rev-vdW-DF2 predicts that a sheet of BP in P-6m2 (2 layers) has an energy of cleavage of 0.38 J m-2.
PBE+D3(BJ) predicts that KNa3Ba2Sn2O8 in P1 has a cell volume per atom of 16.1 Å³ per atom.
PBE+D3(BJ) gives an atomically thin sheet of MoW2S6 in No. 8 (number of layers: 1) an electron affinity of 3.95 eV.
Experiment gives BiOBr (P4/nmm) a band gap of 2.92 eV (experimental value quoted from Springer Materials). DFT (PBEsol) predicts that bismuth oxide bromide (BiOBr) in No. 62 has a theoretical band gap of 2.64 eV.